DFT results

AlTa4GeC2 (#187) | AM05 | electronic DOS in a window of about ±0.2 eV centered on the Fermi energy 0.358 states/eV per atom
Ni2PdPt (#139), on the lattice of CoPdNi2 | WC | magnetic moment 0.49 μ_B/atom
In4P3As (#8) | GFN1-xTB (tight binding) | softest optical mode frequency at q = 0 (negative if unstable) 32.97 cm-1
In6P3As2Sb (#115), +3% shear strain between [100] and [001] | PBEsol (remark: doubtful: the gap is so narrow that the bands may be crossed or inverted) | computed minimum direct band gap 0.034 eV
Pd2RhIr (#12) | MACE-MPA-0 (machine-learned potential) | formation enthalpy 0.10 eV atom⁻¹
GaFe3 (#225), on the lattice of Fe3Si | PBE | electronic DOS in a window of about ±0.2 eV centered on the Fermi energy 0.875 states/eV per atom | average Fermi velocity 2.292 10⁵ m/s | spin polarization near EF -11.38 % | largest atomic spin magnetic moment 2.277 Bohr magnetons [experimental value: unstrained GaFe3 (Fm-3m): ordered moment 1.5 μB (for Fe, 298 K, site A)]
GaLaSrO4 (#107), +1% biaxial strain in the (110) plane | PET-OMat-S (machine-learned potential) | cell volume per atom 13.9 A^3/atom
PdFe5 (P-6m2), on the lattice of PdNi5 | PBE | electronic DOS in a window of about ±0.2 eV centered on the Fermi energy 1.233 states/eV per atom | spin polarization near EF -69.23 % | largest atomic spin magnetic moment 2.626 Bohr magnetons
TiTaSe4 (#187) | PBE+D3(BJ) | mass density 7.090 g/cc | mean NN distance 2.578 Å | a 3.435 Å | unit-cell parameter c 12.48 Å | average distance from the Ti site to its 6 nearest neighbors 2.558 Å
Al4RhRu3 (#123), P4/mmm order with 50% unlike pairs | LDA (VWN) (remark: doubtful: it includes the strain energy of another functional's geometry) | energy per atom referenced to the Im-3m atomic arrangement -4.149 meV/atom
pyrochlore Sn2Lu2O7 | r2SCAN | computed minimum direct band gap 3.414 eV
Li6CSe (#187), at 9 GPa | PBEsol+D3(BJ) | electronic DOS in a window of about ±0.2 eV centered on the Fermi energy 0.099 states/eV per atom
ZnSn2CaO4 (#107) | PBE+D3(BJ) | harmonic mean of the directional hole effective masses 1.382 m0
B2NP (#156), +3% uniaxial strain along [0001], other dimensions held | PBEsol (remark: doubtful: the gap is so narrow that the bands may be crossed or inverted) | computed minimum direct band gap 0.634 eV
EuH2 (#225) | PBE+U | largest atomic spin magnetic moment 6.838 Bohr magnetons
21R-SiC, +1.2% biaxial strain in the (0001) plane | PBE | me* 0.44 m0 [experimental value: unstrained SiC (phase not stated): electron mass 0.6 m_e]
Ni4Sn3Si (Pm), +3% biaxial strain in the (010) plane, other dimensions held | rSCAN | computed band-gap energy 0.00 eV
Ge2SbInS5 (#156) | HSE06@PBE | computed band-gap energy 1.21 eV
GeSi2 (#164), +2.4% uniaxial strain along [1-100] | GW (G0W0@PBE) | computed minimum direct band gap 1.467 eV
Mn5Nb5Si6 (#157), at 6 GPa | PET-OMat-S (machine-learned potential) | cell volume per atom 14.0 A^3/atom
Sn2S3Se (Pm) | PBE+D3(BJ) | a 5.853 Å | lattice constant b 3.708 Å | unit-cell parameter c 6.414 Å | mass density 4.921 g/cc | mean NN distance 2.604 Å | lattice angle β of the conventional cell 90.02 °
CdPr3C (#221) | SevenNet-l3i5 (machine-learned potential) | polycrystalline shear modulus in the Voigt-Reuss-Hill approximation 30.38 GPa | modulus of elasticity (Hill average) 79.80 GPa | elastic constant C11 129.6 GPa | elastic constant C12 42.04 GPa | elastic constant C44 23.70 GPa | Poisson's ratio (Voigt–Reuss–Hill average) 0.313
MnP-type NiSi (#62), -3% biaxial strain in the (010) plane | PBEsol | a 4.929 Å | lattice constant b 3.498 Å | unit-cell parameter c 5.341 Å | mass density 6.259 g/cc | mean NN distance 2.256 Å | shortest Ni nearest-neighbour distance 2.256 Å [experimental value: NiSi (Pnma): a = 5.182, b = 3.334, c = 5.619 Å (powder X-ray diffraction, on the paper's own axes); unstrained NiSi (B31 (MnP type), Pnma): density 5.86 g/cm³]
Ga2PSb (#115), +2.4% biaxial strain in the (001) plane, other dimensions held | CHGNet 0.3.0+D3(BJ) (machine-learned potential) (remark: doubtful: it relaxed to a cell whose proportions differ from the given one's by over 8%) | strain-induced change in total energy 10.26 meV/atom | average of the two in-plane principal stresses (tension taken as positive) 2.635 GPa
ZnCdSSe (#25), +1.6% uniaxial strain along [001] | PET-MAD-S 1.6 (machine-learned potential) | softest optical mode frequency at q = 0 (negative if unstable) 61.71 cm-1
LaFeGe (P-62m) | PBE (remark: doubtful: it includes the strain energy of another functional's geometry) | formation enthalpy -0.29 eV atom⁻¹
Li3Ni3TeO8 (R-3m) | PBEsol | cell volume per atom 9.8 A^3/atom
InAg2Au (#156) | r2SCAN+D3(BJ) (remark: doubtful) | electronic DOS g(EF) 0.249 states/eV per atom | average Fermi velocity 9.620 10⁵ m/s
CuLiO (#139) | PW91 | computed band-gap energy 1.44 eV
PdNi3 (#65) | EAM (force field) (remark: without LO-TO splitting) | highest-frequency Γ mode without LO–TO splitting 277 cm-1
Zr2Ba3Te7 (#139) | SevenNet-0 (machine-learned potential) | formation enthalpy -1.31 eV atom⁻¹
PbCoH3 (#63) | rev-vdW-DF2 (remark: doubtful) | largest atomic spin magnetic moment 0.267 Bohr magnetons